Computed values

Crystal  Symmetry  Case  lab value  Theory  Remark  Result
Al5InAs6  P-31m  -1% uniaxial strain along [1-100]  -  BEEF-vdW  -  calculated bandgap 0.00 eV
Sb2Se2Te  R-3m, rhombohedral  [11-20]–[0001] shear strain: +4.5%  -  rVV10  without LO-TO splitting  ω_max(Γ) 179 1/cm
Y3CuIn2Al3  P-62m, hexagonal  -  -  HSE06 hybrid DFT  -  density of states N(E) averaged over approximately EF ± 0.2 eV 0.374 states/eV per atom
ordered K0.5Na0.5GeH3  Pm, monoclinic  -  -  DFT (PBEsol)  -  atomic volume 14.5 Å³/atom
K2Pb2S3  C2/m, monoclinic  -  -  rVV10  -  directional harmonic mean hole mass ⟨1/mh*⟩⁻¹ 0.532 m0
ordered Ga0.4Al0.6As0.6Sb0.4  Imm2, orthorhombic  -  -  mTASK  -  calculated smallest valence-to-conduction band gap at the same k-point 1.769 eV
o-phosphorus pentoxide  -  -  volume = 12.45 Å³/atom (diffraction)  r2SCAN meta-GGA  -  atomic volume 12.7 Å³/atom
IrNiSn4  R-3m  -  -  DFT (PBEsol)  -  stiffness matrix element C33 158.2 GPa; stiffness matrix element C44 42.52 GPa; νH 0.348; polycrystalline longitudinal elastic wave velocity vl 4.027 km s⁻¹; S-wave velocity of the polycrystalline material 1.943 km s⁻¹; Debye temperature from elastic constants 237.3 K
NiAs-type titanium monoselenide  -  under biaxial strain of +2% in the (11-20) plane  -  PET-MAD-S 1.6 (machine-learned potential)  -  lowest optical phonon frequency at Γ (imaginary shown as negative) 163.7 1/cm
Mg3RhGa2  Immm, orthorhombic  +2% [100] uniaxial strain, lateral dimensions fixed  -  DFT (PBEsol)  -  density of states N(E) averaged over approximately EF ± 0.2 eV 0.463 states/eV per atom; strain energy per atom 1.873 meV/atom; uniaxial normal stress (compression negative) 1.693 GPa
LaPt3Ga4  P4/mmm, tetragonal  -  -  HSE06 hybrid DFT  -  lowest optical phonon frequency at Γ (imaginary shown as negative) 52.06 1/cm
BaCuZnAl  R3m, rhombohedral  -  -  PBEsol+D3(BJ)  -  density of states N(E) averaged over approximately EF ± 0.2 eV 0.577 states/eV per atom; mean magnitude of the group velocity on the Fermi surface 4.675 10⁵ m/s